iridium diarsenide (IrAs2) (P21/c), on the lattice of CoAs2 | HSEsol | calculated band-gap energy: 1.6 eV; vs experiment: unstrained IrAs2 (P21/c): optical gap = 1.0 eV (298 K, approximate)
zinc-blende BeS (F-43m), -0.5% biaxial strain in the (111) plane | r²SCAN | calculated band-gap energy: 3.6 eV; vs experiment: unstrained BeS (F-43m): band gap = 5.5 eV
AlSiTe (C2/m) | RS-DDH | calculated band-gap energy: 1.5 eV
In2Lu2Se5S (Cm) | r2SCAN0 | calculated band-gap energy: 2.1 eV
SnSi5 (Imm2) | HSE | calculated band-gap energy: 0.9 eV
PbTl2I2Cl2 (Cm) | DD-RSH-CAM | calculated band-gap energy: 3.5 eV
Cd3BeSeTe3 (Cm) | DD-PBE0 | calculated band-gap energy: 1.6 eV
Zr2TiPt3GeSi2 (Imm2), +0.75% shear strain between [010] and [001] | HSE | calculated band-gap energy: 1.7 eV
tungsten zirconium silicide WZrSi2 (P21/m) | HSE | calculated band-gap energy: 0.0 eV
vanadium indium nitride V2InN (P63/mmc), on the lattice of Ti2InN | rev-vdW-DF2 | calculated band-gap energy: 0.0 eV
SrGe2Te3 (P-3m1) | GW (G0W0@PBE) | calculated band-gap energy: 1.5 eV
Al6ZnSiN8 (P-42m) | HISS+SOC | calculated band-gap energy: 4.4 eV
SnGe5S2Te4 (Cm), +2% uniaxial strain along [100], other dimensions held | GLLB-SC | calculated band-gap energy: 0.7 eV
Zn2Cd4SeTe5 (P3m1) | GGA-PBEsol | calculated band-gap energy: 0.5 eV
gallium monoarsenide (GaAs) (P42/mnm), +2.4% biaxial strain in the (001) plane | evGW0@r2SCAN | calculated band-gap energy: 1.1 eV; vs experiment: unstrained GaAs (cubic, F-43m): band gap = 1.4 eV (298 K)
lithium strontium arsenide Li4SrAs2 (R-3m), on the lattice of Li4SrP2 | SCAN0 | calculated band-gap energy: 2.3 eV
titanium monoaluminide (TiAl) (Cm) | DFT-LDA | calculated band-gap energy: 0.0 eV; vs experiment: TiAl (P4/mmm): band gap = 0 eV (metallic, no gap)
BaRuAs (P4/nmm), -2% biaxial strain in the (001) plane | PBEsol+DMFT | calculated band-gap energy: 0.0 eV
Zn2Mg4S4TeSe (Cm) | HSE12 | calculated band-gap energy: 3.9 eV
Al2AgO3Br (Cm) | HSE12 | calculated band-gap energy: 2.3 eV
hafnium zirconium rhodium arsenide HfZrRh2As2 (P-4m2) | PBEsol+DMFT | calculated band-gap energy: 0.9 eV
Al2InNP2 (Cm) | HISS | calculated band-gap energy: 1.1 eV
Ta-W-Li compound Ta3W3Li4 (Amm2) | BEEF-vdW | calculated band-gap energy: 0.0 eV
Ir-Rh-Pt compound IrRhPt10 (I4/mmm) | r²SCAN | calculated band-gap energy: 0.0 eV